We ran band alignment in G0W0 (on r2SCAN's bands) on the (0001) surface of Na2PbCl6 (R-3) and found that its ionization energy (G0W0) is 9.84 eV and its one-shot GW electron affinity at the most stable facet is 5.80 eV.
We ran band alignment in G0W0 (on r2SCAN's bands) on the tetragonal Na2HgO2(110) surface (I4/mmm) and found that its ionization energy (G0W0) is 6.15 eV and its one-shot GW electron affinity at the most stable facet is 2.73 eV.
We ran band alignment in G0W0 (on r2SCAN's bands) on the (0001) surface of LiAsTeO6 (P312) and found that its ionization energy (G0W0) is 9.33 eV and its one-shot GW electron affinity at the most stable facet is 3.72 eV.
We ran band alignment in G0W0 (on r2SCAN's bands) on the (100) surface of defect chalcopyrite HgGa2S4 (I-4) and found that its ionization energy (G0W0) is 8.05 eV and its one-shot GW electron affinity at the most stable facet is 5.01 eV.
When the alpha-niobyl phosphate(001) surface is calculated with band alignment in G0W0 (on r2SCAN's bands), the ionization energy (G0W0) is 10.68 eV and the one-shot GW electron affinity at the most stable facet is 4.94 eV.
When a (0001)-oriented surface of rhombohedral MgSeO3 (magnesium selenite) (R-3) is calculated with band alignment in G0W0 (on r2SCAN's bands), the ionization energy (G0W0) is 7.43 eV and the one-shot GW electron affinity at the most stable facet is 0.61 eV.
When the orthorhombic GeAsSe(001) surface (Pnna) is calculated with band alignment in G0W0 (on r2SCAN's bands), the ionization energy (G0W0) is 6.61 eV and the one-shot GW electron affinity at the most stable facet is 4.06 eV.
We ran band alignment in G0W0 (on r2SCAN's bands) on a (11-20)-oriented surface of trigonal In2TeO6 (indium tellurate) (P321) and found that its ionization energy (G0W0) is 8.52 eV and its one-shot GW electron affinity at the most stable facet is 4.83 eV.
When the (11-22) surface of PbLaBiO6 (P312) is calculated with band alignment in G0W0 (on r2SCAN's bands), the ionization energy (G0W0) is 7.81 eV and the one-shot GW electron affinity at the most stable facet is 4.48 eV.
We ran band alignment in G0W0 (on r2SCAN's bands) on the orthorhombic KInClF3(010) surface (Cmcm) and found that its ionization energy (G0W0) is 10.04 eV and its one-shot GW electron affinity at the most stable facet is 2.07 eV.
When the (110) surface of BeTe (F-43m) (atoms: as cut) is calculated with band alignment in G0W0 (on r2SCAN's bands), the ionization energy (G0W0) is 6.02 eV and the depth of the G0W0 quasiparticle conduction band edge below the vacuum level is 2.79 eV.
When the tetragonal Tl2Zn3Ga4S12(001) surface (I-4) is calculated with band alignment in G0W0 (on r2SCAN's bands), the ionization energy (G0W0) is 6.30 eV and the one-shot GW electron affinity at the most stable facet is 3.71 eV.
When the (001) surface of Y2O2(SeO3) (P-1) is calculated with G0W0 from r2SCAN, with the vacuum from r2SCAN, the ionization energy (G0W0) is 7.41 eV and the depth of the G0W0 quasiparticle conduction band edge below the vacuum level is 1.08 eV.
When a (001)-oriented surface of tetragonal SrCrO4 (strontium chromate(VI)) (I4_1/a) is calculated with band alignment in G0W0 (on r2SCAN's bands), the ionization energy (G0W0) is 8.25 eV and the one-shot GW electron affinity at the most stable facet is 3.55 eV.
We ran band alignment in G0W0 (on r2SCAN's bands) on the (100) surface of SnTeO5 (P21/c) and found that its ionization energy (G0W0) is 9.34 eV and its depth of the G0W0 quasiparticle conduction band edge below the vacuum level is 6.58 eV.
We ran band alignment in G0W0 (on r2SCAN's bands) on the triclinic V2Mo2O11(1-10) surface (P-1) and found that its ionization energy (G0W0) is 8.81 eV and its one-shot GW electron affinity at the most stable facet is 6.04 eV.
We ran band alignment in G0W0 (on r2SCAN's bands) on the (100) surface of orthorhombic GeS (Pnma) and found that its ionization energy (G0W0) is 5.57 eV and its one-shot GW electron affinity at the most stable facet is 3.71 eV. Measurements on GeS (Pnma) find an electron affinity of 4.11 eV (photoemission ionisation energy minus band gap). Measurements on GeS (orthorhombic layered, Pnma) find an ionisation energy of 5.74 eV (XPS).
We ran band alignment in G0W0 (on r2SCAN's bands) on the rhombohedral Hg2AlTaO6(10-14) surface (R-3) and found that its ionization energy (G0W0) is 6.75 eV and its one-shot GW electron affinity at the most stable facet is 4.06 eV.
When the trigonal Li2PbZn3Cl12(0001) surface (P-31m) is calculated with band alignment in G0W0 (on r2SCAN's bands), the ionization energy (G0W0) is 9.81 eV and the one-shot GW electron affinity at the most stable facet is 6.03 eV.
When the orthorhombic LaWO4Cl(100) surface (Pnma) is calculated with band alignment in G0W0 (on r2SCAN's bands), the ionization energy (G0W0) is 10.11 eV and the one-shot GW electron affinity at the most stable facet is 4.57 eV.
We ran band alignment in G0W0 (on r2SCAN's bands) on the (112) surface of InAsO4 (Cmcm) and found that its ionization energy (G0W0) is 9.32 eV and its one-shot GW electron affinity at the most stable facet is 5.03 eV.
When the trigonal TlGeCl7(0001) surface (P-3) is calculated with band alignment in G0W0 (on r2SCAN's bands), the ionization energy (G0W0) is 9.75 eV and the depth of the G0W0 quasiparticle conduction band edge below the vacuum level is 5.07 eV.
When a (001)-oriented surface of orthorhombic AlOCl (aluminum oxide chloride) (Pmmn) is calculated with band alignment in G0W0 (on r2SCAN's bands), the ionization energy (G0W0) is 10.22 eV and the one-shot GW electron affinity at the most stable facet is 1.05 eV.
When a (100)-oriented surface of tetragonal PbTeO3 (lead(II) tellurite) (I4mm) is calculated with band alignment in G0W0 (on r2SCAN's bands), the ionization energy (G0W0) is 5.90 eV and the one-shot GW electron affinity at the most stable facet is 2.91 eV.
When the (010) surface of Pb(AsF6)F3 (C2/c) is calculated with band alignment in G0W0 (on r2SCAN's bands), the ionization energy (G0W0) is 13.22 eV and the one-shot GW electron affinity at the most stable facet is 9.21 eV.
We ran band alignment in G0W0 (on r2SCAN's bands) on a (001)-oriented surface of orthorhombic InOCl (indium oxide chloride) (Pmmn) and found that its ionization energy (G0W0) is 9.22 eV and its one-shot GW electron affinity at the most stable facet is 4.66 eV.
When the (001) surface of TlInBr4Cl2 (C2/m) is calculated with band alignment in G0W0 (on r2SCAN's bands), the ionization energy (G0W0) is 8.47 eV and the one-shot GW electron affinity at the most stable facet is 5.22 eV.
We ran band alignment in G0W0 (on r2SCAN's bands) on the tetragonal Be4SbTe2I(101) surface (I-42m) and found that its ionization energy (G0W0) is 6.06 eV and its one-shot GW electron affinity at the most stable facet is 3.34 eV.
When the (0001) surface of TlBiCl6 (R3) is calculated with band alignment in G0W0 (on r2SCAN's bands), the ionization energy (G0W0) is 9.02 eV and the one-shot GW electron affinity at the most stable facet is 5.19 eV.
We ran band alignment in G0W0 (on r2SCAN's bands) on a (001)-oriented surface of monoclinic VO2(NO3) (P2_1/m) and found that its ionization energy (G0W0) is 9.69 eV and its one-shot GW electron affinity at the most stable facet is 6.03 eV.
When the monoclinic BiZnO2Cl(100) surface (P2_1/m) is calculated with band alignment in G0W0 (on r2SCAN's bands), the ionization energy (G0W0) is 8.21 eV and the one-shot GW electron affinity at the most stable facet is 2.98 eV.
When the tetragonal TiCl2F2(001) surface (I4/mmm) is calculated with band alignment in G0W0 (on r2SCAN's bands), the ionization energy (G0W0) is 9.67 eV and the one-shot GW electron affinity at the most stable facet is 5.92 eV.